Formula; Space group; Theory; Atomic volume [Å3/atom]; measured
Ca2Ni3O8; C2/m; DFT-r2SCAN; 11.0; -
Ag4SbSe5; I4/m; DFT-r2SCAN; 21.7; -
CuZn2GaS4; I-42m; r2SCAN+rVV10; 18.9; volume 19.03 Å³/atom (299 K, diffraction)
BaSrGdNbO6; P2_1; r2SCAN+rVV10; 14.7; -
Sr5Ru19P12; P-62m; DFT-r2SCAN; 15.4; -
SiO2; C2/m; DFT-r2SCAN; 18.9; volume 18.37 Å³/atom (diffraction)
Ba16LaMn7O32; C2/m; r2SCAN+U; 15.3; -
CaLaCr2O6; Pmn2_1; DFT-r2SCAN; 11.1; -